| formula | space group | system | measured | theory | remark | result |
|---|---|---|---|---|---|---|
| LiCd | Fd-3m | constrained to the LiAl lattice | - | DFT (PBE) | - | D(E) averaged from about 0.2 eV below to about 0.2 eV above EF 0.297 states/eV per atom; avg. Fermi velocity vF 11.01 10⁵ m/s |
| Cd₃ZnS₂Se₂ | R3m | biaxially strained by +3% in the (11-20) plane | - | DFT (PBEsol) | - | mean atomic volume 25.8 Å³/atom |
| Li2Lu | Fd-3m | - | - | DFT (PBEsol) | - | crystallographic density Dx 4.817 g/cc; average distance from each atom to its closest neighbor 3.008 Å; unit-cell edge length a 8.046 Å; average Lu-site bond length (16 nearest neighbors) 3.373 Å |
| 15R-ZnS | R3m | - | ZnS (phase not stated): band gap = 3.68 eV (bulk, approximate value) | PBE0 | - | calculated band-gap energy 4.18 eV |
| Mn2STe | Pm | +1.5% uniaxial strain along [100] | - | DFT (PBEsol) | - | largest local magnetic moment (spin contribution) 3.522 Bohr magnetons; strain-induced change in total energy 0.759 meV/atom; stress along the uniaxial loading direction (positive for tension) 0.694 GPa |
| LaAg₂ | P6/mmm | - | - | DFT (PBEsol) | - | mean atomic volume 23.4 Å³/atom |
| SnS | P63mc | on the lattice of PbS | unstrained SnS (orthorhombic, Pnma): band gap = 1.08 eV (single crystal, 300 K, indirect, optical absorption) | DFT-LDA | - | calculated band-gap energy 0.00 eV |
| Cd2Zn2S3Se | P3m1 | +3% biaxial strain in the (0001) plane, other dimensions held | - | Stillinger-Weber (force field) | - | strain-induced change in total energy 22.34 meV/atom; mean in-plane normal stress in the tension-positive convention 5.001 GPa |
| TiPt₃Se₈ | C2/m | - | - | r2SCAN+D3(BJ) | - | minimum first-shell coordination distance d_min of Ti 2.571 Å; maximum distance from Ti to its first-shell neighbors 2.578 Å |
| GaB3N2Sb2 | P3m1 | - | - | DFT (PBEsol) | - | mean atomic volume 13.4 Å³/atom |
| CoNiCu2 | Pmm2 | +0.5% uniaxial strain along [001] | - | DFT (PBE) | - | unit-cell edge length a 2.487 Å; b-axis length 4.222 Å; c-axis length 4.384 Å; crystallographic density Dx 8.828 g/cc; average distance from each atom to its closest neighbor 2.487 Å; minimum first-shell coordination distance d_min of Co 2.487 Å |
| LaYAl₂O₆ | R32 | - | - | r2SCAN meta-GGA | doubtful: it includes the strain energy of another functional's geometry | E_form -3.66 eV/atom |
| B1 indium nitride | - | +1.6% [001] uniaxial strain | unstrained InN (P63mc): volume = 15.39 Å³/atom (diffraction) | DFT (PBEsol) | - | mean atomic volume 13.0 Å³/atom |
| cubic perovskite potassium bismuthate | - | - | - | DFT (PBEsol) | without LO-TO splitting | highest optical phonon frequency at Γ 556 cm⁻¹ |
| Mo₂SSe₃ | - | atomically thin sheet | - | HSE06@PBE | doubtful | ionization potential (IP) 5.72 eV |
| MoWSe₄ | - | atomically thin sheet | - | r2SCAN meta-GGA | - | ionization potential (IP) 5.39 eV |